{"compound": "Y7Ru2Te2 (yttrium ruthenium telluride)", "space_group": "Imm2", "system": "(001) face", "method": "r2SCAN", "surface energy per unit area [J/m²]": 0.9}
{"compound": "BaGdO2 (barium gadolinium oxide)", "space_group": "R-3m", "method": "r2SCAN", "formation energy per atom [eV/atom]": -3.0}
{"compound": "Ho2Ir2Zn intermetallic", "space_group": "Immm", "system": "(011) face", "method": "r2SCAN", "electron work function [eV]": 3.9}
{"compound": "CaLaAlO4 (calcium lanthanum aluminum oxide)", "space_group": "P212121", "method": "r2SCAN", "net magnetization [μB/atom]": 0.0}
{"compound": "Na2HgO2 (sodium mercury oxide)", "space_group": "I4/mmm", "system": "(110) face", "method": "the study of adsorption in HSE06+D4 (starting from r²SCAN's structures)", "adsorption energy ΔE_H calculated with HSE06+D4 [eV]": -0.05}
{"compound": "WC-type VN", "system": "helium interstitial", "method": "r2SCAN", "binding energy of a single interstitial He atom [eV]": -4.52, "volume occupied by a single inserted He atom [Å^3]": 4.6, "net cell magnetic moment change ΔM for one added He atom [Bohr magnetons]": 0.00}
{"compound": "Ag2MgGeO4", "space_group": "I-4", "system": "iron interstitial", "method": "r²SCAN, against HSE06's band edges", "deepest defect energy level (above the VBM or below the CBM, whichever is closer) [eV]": 0.43}
{"compound": "HgCd2S3", "space_group": "Cc", "method": "HSEsol", "computed direct band gap [eV]": 1.42, "computed band gap in the presence of spin-orbit coupling [eV]": 1.41, "D_calc [g/cm³]": 5.83, "decomposition energy (negative if stable) [meV per atom]": 3}
{"compound": "Mn2Fe3Al3 intermetallic", "space_group": "Immm", "method": "r2SCAN", "formation energy per atom [eV/atom]": -0.2}
{"compound": "Ag6ScF12 (silver scandium fluoride)", "space_group": "R-3", "method": "r²SCAN+rVV10", "D_calc [g/cm³]": 5.57, "decomposition energy (negative if stable) [meV per atom]": 22, "E_coh [eV/atom]": 3.68}
{"compound": "W3Cr5 intermetallic", "space_group": "Amm2", "method": "r2SCAN", "maximum atomic magnetic moment μ_max [Bohr magnetons]": 2.35, "spontaneous magnetization [T]": 0.01, "spin polarization ratio at the Fermi energy (absolute value) [%]": 1, "magnetic energy difference ΔE = E_other − E_FM (lowest-energy other order) [meV per magnetic atom]": -161}
{"compound": "Bi4O7 (bismuth oxide)", "space_group": "P-1", "method": "r2SCAN", "computed band gap [eV]": 1.5, "measured": "band gap 1.82 eV (powder, UV-vis diffuse reflectance)"}
{"compound": "pyroxene-type BiGaO3", "method": "HSE06", "minimum vertical separation between the two lowest conduction bands near the CBM (HSE06, up to 5 eV) [eV]": 1.45}
{"compound": "Zr3Te2S4", "space_group": "P-3m1", "method": "r2SCAN", "formation energy per atom [eV/atom]": -1.5}
{"compound": "BaPt2SnBi intermetallic", "space_group": "P21/m", "system": "(100) face", "method": "r²SCAN+rVV10", "surface energy per unit area [J/m²]": 0.9}
{"compound": "hexagonal BiPO4", "space_group": "P3121", "method": "r2SCAN", "energy of the self-trapped hole level above the valence band maximum [eV]": 2.36, "self-trapping energy of the hole polaron [eV]": 0.84}
{"compound": "NpRuGa2", "space_group": "Cmcm", "method": "r2SCAN", "formation energy per atom [eV/atom]": -0.5}
{"compound": "Pt2Al", "space_group": "Pnma", "method": "r2SCAN", "cell volume per atom [A^3/atom]": 15}
{"compound": "TiCuSi (titanium copper silicide)", "space_group": "Pnma", "method": "r2SCAN", "cell volume per atom [A^3/atom]": 14}
{"compound": "K2PdS2 (potassium palladium sulfide)", "space_group": "Immm", "method": "r2SCAN", "D_calc [g/cm³]": 3.42, "decomposition energy (negative if stable) [meV per atom]": -72, "E_coh [eV/atom]": 3.42}
{"compound": "FeNiAs4 (iron nickel arsenide)", "space_group": "P21/c", "system": "elements: Fe and Ni", "method": "r2SCAN", "lowest Fe–Ni antisite pair formation energy [eV]": -0.09}
{"compound": "Sc12Cu5In intermetallic", "space_group": "Immm", "method": "r2SCAN", "D_calc [g/cm³]": 4.36, "decomposition energy (negative if stable) [meV per atom]": 27, "E_coh [eV/atom]": 4.12, "DOS at the Fermi level [per eV per atom]": 0.71}
{"compound": "bcc V", "method": "r²SCAN+rVV10", "net magnetization [μB/atom]": 0.0}
{"compound": "Ag7CuMg16Ga8Te32", "space_group": "I-42m", "method": "HSEsol", "net magnetization [μB/atom]": 0.0}
{"compound": "La4Bi2O (lanthanum bismuth oxide)", "space_group": "I4/mmm", "method": "r²SCAN+rVV10", "net magnetization [μB/atom]": 0.0}
{"compound": "B15AsSe16", "space_group": "Cm", "method": "DD-RSH-CAM with spin-orbit coupling", "computed band gap [eV]": 1.7}
{"compound": "ReGa31Sb24As8", "space_group": "Cm", "method": "r²SCAN+rVV10", "modulus of elasticity in shear [GPa]": 37, "Young's modulus [GPa]": 91}
{"compound": "Ag18PdN6Se5O18(40-1) slab", "space_group": "P1", "method": "r2SCAN", "remark": "may be polar", "surface energy per unit area [J/m²]": 0.6}
{"compound": "Co2AsTe2", "space_group": "P63/mmc", "method": "r²SCAN+rVV10", "modulus of elasticity in shear [GPa]": 30, "Young's modulus [GPa]": 77}
{"compound": "In2SbAs", "space_group": "P-4m2", "method": "r2SCAN", "incompressibility [GPa]": 50}
{"compound": "cubic Mg2Ge(111) slab", "method": "r2SCAN", "semilocal electron affinity χ = E_vac − E_C [eV]": 2.79, "semilocal ionisation potential IP = E_vac − E_V [eV]": 3.23}
{"compound": "WRh2Zn intermetallic", "space_group": "I4/mmm", "method": "r2SCAN", "incompressibility [GPa]": 262}